* plutonium monosilicide [Pnma]: PET-OMat-S (machine-learned potential) average volume per atom 22 Å^3/atom [experiment: volume = 21.85 Å³/atom (diffraction)]
* InAlO3 [Pnma]: PBEsol average volume per atom 10 Å^3/atom
* SnGe$_6$Se$_5$Te$_2$ [Imm2]: r2SCAN average volume per atom 25 Å^3/atom
* Sr$_2$CaLaNi$_8$ [R3m]: r2SCAN average volume per atom 16 Å^3/atom
* Pd$_5$Cd [C2/m]: SevenNet-0 (machine-learned potential) average volume per atom 16 Å^3/atom
* Zr$_3$C$_2$O [C2/m]: PBEsol average volume per atom 12 Å^3/atom
* TiNi5 [F-43m]: HSE06 average volume per atom 11 Å^3/atom
* La$_4$PdPtN$_4$ [Cmmm]: r2SCAN average volume per atom 18 Å^3/atom
* Nb$_2$MoWSe$_8$ [Pm]: rev-vdW-DF2 average volume per atom 21 Å^3/atom
* Fe$_2$SN$_3$ [Pm]: MACE-MPA-0 (machine-learned potential) (remark: doubtful: it relaxed to a cell whose proportions differ from the given one's by over 8%) average volume per atom 9 Å^3/atom
* Ca$_3$MgO$_8$ [R$\bar{3}$]: PBEsol average volume per atom 12 Å^3/atom
* Y4Cd4AlGa3 [Imm2]: r2SCAN average volume per atom 22 Å^3/atom